DFT results

Y2CoC (Cmcm, orthorhombic)
functional: r2SCAN meta-GGA
ΔHf: -0.17 eV per atom

KH2PO4 (P-1)
functional: HSE06 hybrid DFT
computed Eg^dir: 7.26 eV
measured: KH2PO4 (I-42d): band gap = 7.0 eV (298 K)

Zr3Cd4 (I4/mmm, tetragonal)
functional: r2SCAN meta-GGA
incompressibility: 86 GPa

Fe2P-type Pd2Ge, (0001) slab, sites: 2
functional: RPA, on RPBE's structures
RPA adsorption energy of CO: -0.81 eV

Ba9In4H (I4/m), (100) surface
functional: r2SCAN meta-GGA
remark: on the Ba2In side of (100), N next to Ba, H to Ba and In
Ea(NH3* dissociation, r2SCAN): 0.84 eV
r²SCAN barrier height Eb for dissociative chemisorption of gaseous NH3: 0.14 eV
E_ads(dissociated NH3, adjacent fragments, r2SCAN): -1.33 eV
transition-state (TS) energy for NH3 splitting at the r2SCAN level: 0.135 eV

Sr3Zn4Ge4 (Immm, orthorhombic), (015) slab
functional: r2SCAN+rVV10
work function Φ: 3.26 eV

Sc3P2S (Immm, orthorhombic), (010) slab
functional: DFT (PBEsol)
surface energy σ: 0.82 J m⁻²

Y2InSn3 (Amm2)
functional: r2SCAN+rVV10
mean atomic volume: 25.7 Å^3/atom

ScCu2In5 (Cmcm)
functional: r2SCAN meta-GGA
density: 7.49 g/cm3
signed distance to the hull of all other phases (positive above): 103 meV/atom
cohesive energy per atom: 3.11 eV per atom
D(EF): 0.41 per eV per atom

PdGeSb (Pbca, orthorhombic), (001) slab
functional: r2SCAN meta-GGA
remark: on (001), S next to Ge and Pd, H to Pd
E_ads(dissociated H2S, adjacent fragments, r2SCAN): -0.70 eV

Ti4Ga3C6 (P63/mmc)
functional: r2SCAN meta-GGA
lowest E_f (antisite pair): 2.16 eV

Gd5Ru2O12 (C2/m)
functional: HSE06 hybrid DFT
computed electronic band gap: 2.11 eV

Ti2WPd (P4/mmm, tetragonal), Ni_{i} center
functional: r2SCAN meta-GGA
binding energy Eb of one inserted Ni atom: -2.58 eV
effective volume of one added nickel atom: 15.9 Å³
difference in total cell magnetic moment (with minus without one interstitial Ni atom): 0.00 μ_B

NbSiO4 (I41/amd, tetragonal), Ni_{i} center
functional: r2SCAN meta-GGA
binding energy Eb of one inserted Ni atom: -3.93 eV
effective volume of one added nickel atom: 10.0 Å³
difference in total cell magnetic moment (with minus without one interstitial Ni atom): 0.00 μ_B

HfSi2 (Fddd, orthorhombic)
functional: r2SCAN meta-GGA
mean atomic volume: 16.0 Å^3/atom
measured: HfSi2 (Cmcm): volume = 16.23 Å³/atom (diffraction)

RbIrS2 (R-3m, rhombohedral)
functional: r2SCAN meta-GGA
ΔHf: -0.84 eV per atom

Ba2Cu2HfSe5 (C2/m, monoclinic), (51-3) slab
functional: r2SCAN meta-GGA
surface energy σ: 0.37 J m⁻²

Pd8GeSe15O40 (P1, triclinic)
functional: HSE06+D3
magnetic moment: 0.00 μB per atom

YIn2Sn (P4/mmm)
functional: r2SCAN meta-GGA
G: 22 GPa
Young's modulus (Y): 59 GPa

CaHg2Bi (I4/mmm, tetragonal)
functional: r2SCAN+rVV10
incompressibility: 47 GPa

K2ZrO3 (Pnma, orthorhombic)
functional: r2SCAN meta-GGA
energy of the self-trapped electron level below the conduction band edge: 1.01 eV
energy gain on self-trapping of an excess electron: 0.02 eV
depth of the self-trapped electron level on Zr: 1.01 eV

CaHfN2 (R-3m)
functional: the study of doping limits (r2SCAN, against HSE06's band edges)
E_CBM − E_pin for n-type doping: -1.34 eV
E_pin(p-type) − E_VBM: 0.42 eV
higher of the two doping limits, each measured into the gap from its band edge: 0.42 eV

La2IrGa (P21/m)
functional: r2SCAN meta-GGA
density: 8.52 g/cm3
signed distance to the hull of all other phases (positive above): 38 meV/atom
cohesive energy per atom: 5.20 eV per atom
D(EF): 0.80 per eV per atom

TiSnO4 (Cmmm)
functional: r2SCAN+U
ΔHf: -2.62 eV per atom